La₈ScIn₂ (No. 71) was studied in r2SCAN, where its La 5d partial density of states at the Fermi level per eV per La atom equals 0.93, its La 4f partial density of states at the Fermi level per eV per La atom equals 0.11, its Sc 3d partial density of states at the Fermi level per eV per Sc atom equals 1.16, its In 5s partial density of states at the Fermi level per eV per In atom equals 0.060 and its In 5p partial density of states at the Fermi level per eV per In atom equals 0.35.

PdPt₃Ga (No. 63) was studied in r2SCAN, where its Pd 4d partial density of states at the Fermi level per eV per Pd atom equals 0.81, its Pt 5d partial density of states at the Fermi level per eV per Pt atom equals 0.78, its Ga 4s partial density of states at the Fermi level per eV per Ga atom equals 0.052 and its Ga 4p partial density of states at the Fermi level per eV per Ga atom equals 0.17.

Within r2SCAN, NbZn₂ (No. 227) is found to have an elastic stiffness C11 of 293 GPa, an elastic stiffness C12 of 87.9 GPa and an elastic stiffness C44 of 92.5 GPa.

As measured, KMo3O6(PO4)2 (P21/m) has a volume of 13.54 Å³/atom (diffraction). Within r²SCAN+U, KMo3O6(PO4)2 (P21/m) is found to have a volume of 13.8 Å^3/atom.

Within r²SCAN+rVV10, Rb₂Ag₂ThS₄ (No. 12) is found to have a volume of 25.9 Å^3/atom.

CsPb₂InBr₈ (No. 2) was studied in r²SCAN+rVV10, where its average Cs Bader charge equals 0.87 e, its average Pb Bader charge equals 1.20 e, its average In Bader charge equals 1.52 e and its average Br Bader charge equals -0.60 e.

Within r2SCAN, AgAsOSe (P21) is found to have a B/G of 2.66, a vl of 2.54 km/s, a transverse sound velocity of 1.27 km/s, an average speed of sound of 1.42 km/s, a Debye temperature of 153 K and a minimum phonon thermal conductivity of 0.37 W m⁻¹ K⁻¹.

Within r²SCAN+U, Li₃FeIn₂O₆ (No. 12) is found to have a magnetic moment per atom of 0.00 μB per atom.

Within r²SCAN+rVV10, C₁₄H₁₂N₂O₈ (No. 2) is found to have a hole mass 13° off the c-axis of 13 m_0 and a hole effective mass at 22° from the normal to the bc plane of 23 m_0.

quadruple perovskite SmCu₃Fe₄O₁₂ was studied in r²SCAN+U shifted to the HSE06 gap (remark: 4f levels left out), where its zero-frequency electronic refractive index equals 2.81, its optical permittivity ε_opt equals 7.88, its n at 589 nm equals 3.92, its direct absorption edge (α = 1 μm⁻¹) equals 2.09 eV, its calculated absorption edge offset above Eg equals 0.00 eV and its direct absorption edge (α = 10 μm⁻¹) equals 2.23 eV.

Within r2SCAN, NbVSn (No. 107) is found to have a site-projected magnetic moment of Nb of -0.30 μ_B and a site-projected magnetic moment of V of 0.65 μ_B.

Hf₅Co₂Pt (No. 140) was studied in r2SCAN, where its density of electronic states at εF equals 1.11 per eV per atom.